[r2SCAN+U] CsCr(SO4)2 [P-3, #147]: shortest S–O distance = 1.45 angstrom, shortest Cr–O distance = 1.98 angstrom, shortest Cs–O distance = 3.09 angstrom
[r2SCAN] Sc4PNS2 [P2/m, #10]: electric field gradient (EFG) Vzz at phosphorus nuclei = 0.33 ×10²¹ V/m², EFG asymmetry parameter η at the P site = 0.06, electric field gradient (EFG) Vzz at nitrogen nuclei = -0.74 ×10²¹ V/m², EFG asymmetry parameter η at the N site = 0.58, magnitude of the N quadrupole coupling constant = 0.363 MHz, max. NQR freq. (N) = 0.325 MHz
[r2SCAN] Ti4VCo5 [P4/mmm, #123]: average QTAIM charge of Ti = 1.32 e, average QTAIM charge of V = 0.87 e, average QTAIM charge of Co = -1.23 e
[r2SCAN] La2CoInGa [P4/mmm, #123]: L* = 78, colour parameter a* = -2, CIELAB b* = -2, chroma in the CIE L*a*b* colour space = 3
[r2SCAN] Sc2Mg2Zn [I4/mmm]: reflectivity at 450 nm = 54 %, reflectivity at 550 nm = 62 %, reflectivity at 633 nm = 65 %, reflectivity at 650 nm = 65 %
[r2SCAN] RuTeSe [P213, #198]: electric field gradient (EFG) Vzz at selenium nuclei = 21.0 ×10²¹ V/m², EFG asymmetry parameter η at the Se site = 0.00
[r2SCAN] Sc4GeN2S [P-6m2]: formation energy from the elements = -1.8 eV/atom
[r2SCAN+rVV10] TlNpBr5 [C2/c, #15]: effective electron mass at 2° to the c direction = 9.1 m_e, effective mass of conduction electrons along a direction inclined 2° to the reciprocal lattice vector a* = 27 m_e, effective electron mass in the b direction = 39 m_e
[r2SCAN] Bi5Ru2O12 [C2/m, #12]: single-crystal elastic constant C44 = 44.7 GPa, single-crystal elastic constant C55 = 32.4 GPa, single-crystal elastic constant C66 = 48.7 GPa, single-crystal elastic constant C15 = 37.2 GPa, single-crystal elastic constant C25 = 6.8 GPa, single-crystal elastic constant C35 = 4.1 GPa
[r2SCAN] Sc3RhInGa2Ge2 [Amm2, #38]: In 5p PDOS per atom integrated over occupied states = 2.3, occupied In 5p band center relative to the Fermi level = -4.00 eV, Ga 4s PDOS per atom integrated over occupied states = 1.1, occupied Ga 4s band center relative to the Fermi level = -7.44 eV, Ga 4p PDOS per atom integrated over occupied states = 2.3, occupied Ga 4p band center relative to the Fermi level = -4.05 eV
[r2SCAN+U] Ruddlesden-Popper K3Mn2F7: mean atomic spin moment of manganese including its induced spin density = 5 Bohr magnetons
[r2SCAN] Y2Pt3Zn [Fmmm, #69]: average QTAIM charge of Y = 1.84 e, average QTAIM charge of Pt = -1.26 e, average QTAIM charge of Zn = 0.08 e
[r2SCAN] YNiZn4 [Pmma]: width of the photon-energy range with hyperbolic dispersion = 0.00 eV, mean interband ε″ (800–2500 nm) = 41
[r2SCAN] Ta4WRh [P4/mmm]: formation energy from the elements = -0.2 eV/atom
[r2SCAN+rVV10] Rb5AtCl4 [C2/m, #12]: shortest Rb–Cl distance = 3.24 angstrom, shortest Rb–At distance = 3.56 angstrom
[r2SCAN] Hf5Zn [P4/mmm]: formation energy from the elements = -0.1 eV/atom
[r2SCAN] YAg3 [Pmmn, #59]: Y-4d N(EF) per eV per Y atom = 0.86, Ag-4d N(EF) per eV per Ag atom = 0.038
[r2SCAN+rVV10] FePS3 [C2/m, #12]: shear modulus = 21.7 GPa, modulus of elasticity = 54.4 GPa, negative ratio of transverse to axial strain = 0.25, ρ_calc = 3.15 g/cc, bulk modulus (K) = 29.0 GPa, universal anisotropy index (5G_V/GR + KV/KR − 6) = 4.6; vs measured: density 3.1 g/cm³ (X-ray density, X-ray diffraction), bulk modulus 61.1 GPa (low-pressure layered honeycomb phase, monoclinic, synchrotron powder XRD)
[r2SCAN] CrCoNi3 [P21/m, #11]: average volume per atom = 11 Å³ per atom
[r2SCAN+U] RbLiNpO3 [Cmcm, #63]: maximum spin moment within an atomic sphere = 2.63 Bohr magnetons, splitting between spin-up and spin-down bands averaged over the top 1 eV of filled states = 0.001 eV, average spin splitting within 1 eV above the conduction band minimum = 0.002 eV, energy of the lowest competing magnetic order relative to the lowest altermagnetic order = 0.0 meV per magnetic atom
[r2SCAN+U+rVV10] MgMn2I6 [C2/m, #12]: Mn 3d PDOS per atom integrated over occupied states = 5.2, normalized first moment of the occupied Mn 3d projected density of states about the VBM = -3.87 eV, I 5p PDOS per atom integrated over occupied states = 5.6, normalized first moment of the occupied I 5p projected density of states about the VBM = -1.95 eV
[r2SCAN] K2RaIrO4 [I-4m2]: total magnetic moment per atom = 0.0 Bohr magnetons per atom
[HSE06] CuAmBr6 [C2/m, #12]: theoretical bandgap energy = 0.5 eV
[r2SCAN] LiPuIr [P4/nmm, #129]: Pu-6d N(EF) per eV per Pu atom = 0.31, Pu-5f N(EF) per eV per Pu atom = 1.70, Ir-5d N(EF) per eV per Ir atom = 0.26